## cubic Cu3AuSn4Sb4 [P-43m, cubic]
AM05 results
excess enthalpy over a mechanical mixture of F-43m AuSnSb and F-43m CuSnSb: 8.272 meV atom⁻¹

## tetragonal B2NP [P-4m2, tetragonal], -2% uniaxial strain parallel to [001]
r2SCAN results
strain-induced change in total energy: 5.341 meV atom⁻¹
uniaxial stress (+ tensile, − compressive): -9.514 GPa

## tetragonal NbHfCN [I-4m2, tetragonal]
HISS results
calculated band gap Eg: 0.00 eV

## orthorhombic TaPt [Pmma, orthorhombic]
r²SCAN+rVV10 results
density of states N(E) averaged over approximately EF ± 0.4 eV: 0.719 states/eV per atom

## monoclinic Tl2SrPb2Se4 [C2/m, monoclinic]
r2SCAN results
calculated min. direct gap: 1.278 eV

## rhombohedral Ba2SSe [R3m, rhombohedral]
LDA results
calculated min. direct gap: 2.421 eV

## monoclinic SnGeSi [C2/m, monoclinic]
HSE06 results
volume: 25.4 Å3/atom

## monoclinic SiAs [C2/m]
r²SCAN+D3(BJ) results
minimum distance from As to its nearest neighbors: 2.369 Å
distance from As to its farthest first-shell neighbor: 2.402 Å

## monoclinic CdZn3Se2Te2 [Pm, monoclinic]
r2SCAN results
lowest optical phonon frequency at Γ (imaginary shown as negative): 40.17 1/cm

## tetragonal Cs2SrCdBi2 [P-4m2, tetragonal]
HSE12 results
lowest optical phonon frequency at Γ (imaginary shown as negative): 38.73 1/cm

## orthorhombic Sr2Ag2Al [Immm, orthorhombic]
TM results
volume: 26.5 Å3/atom

## trigonal PtZr2S3Se3 [P3m1, trigonal]
r²SCAN+D3(BJ) results
enthalpy of formation: -1.30 eV atom⁻¹

## tetragonal ZrSnO4 [I4_1/amd, tetragonal]
WC results
lowest optical phonon frequency at Γ (imaginary shown as negative): -43.15 1/cm

## quartz (silicon dioxide) [P3_221, trigonal], +1.5% uniaxial strain parallel to [0001]
PET-OMat-S+D3(BJ) (machine-learned potential) results
volume: 12.8 Å3/atom
measured: unstrained SiO2 (P3221): volume = 12.56 Å³/atom (diffraction)

## hexagonal NaCdSb [P6_3/mmc, hexagonal]
PBEsol results
remark: doubtful: the gap is so narrow that the bands may be crossed or inverted
calculated min. direct gap: 0.036 eV

## tetragonal ScRu2P2 [I4/mmm, tetragonal]
r2SCAN results
enthalpy of formation: -1.05 eV atom⁻¹